Mg2MnGaN4 (010) in Pmn21, 11.4 Å thick by MS1 => net magnetization 0.2 μ_B/atom
CmCl3 (10-10) in P63/m, 6.4 Å thick by BEEF-vdW => net magnetization 1.8 μ_B/atom
Mn4CuO8 (100) in C2/m, 7.6 Å thick by r2SCAN => net magnetization 1.0 μ_B/atom
SrRh2O6 in P-31m, (11-20) surface, 5.2 Å film by r2SCAN => net magnetization 0.0 μ_B/atom
PtCo2Rh3Al6 in Cmmm by LDA => net magnetization 0.0 μ_B/atom
MnSn2O2Cl2 in C2/m by HSE06 (remark: not the ground state) => net magnetization 0.7 μ_B/atom
ThCr2Si2-type LaCo2P2 in I4/mmm by PBEsol => net magnetization 0.2 μ_B/atom [measured: net moment 0.184 μB/atom (at 2 K, from Arrott plots of the magnetisation, on a single crystal)]
UPtAl (10-10) in P-62m, 5.9 Å thick by PBEsol+SOC (remark: doubtful: the cells may be in different spin or electronic states, so their differences needn't come from the stated change) => net magnetization 0.7 μ_B/atom